DFT results

Formula, Space group, System, expt., Functional, Remark, Result
In3GaAs2Sb2 (010) surface, No. 8, 8.8 Å film, -, optB88-vdW, -, electron affinity 3.98 eV
Na2TaNbS6, No. 146, -, -, PBE, doubtful, mean electronic relative permittivity 11.82; long-wavelength refractive index (mean over directions) 3.438
CoFe, No. 166, -, CoFe (Pm-3m): volume 11.66 Å³/atom (diffraction), PBE, -, volume 11.4 Å³ per atom
In5GaP6 (10-10) surface, No. 157, 12.5 Å film, -, PW91, -, electron affinity 4.08 eV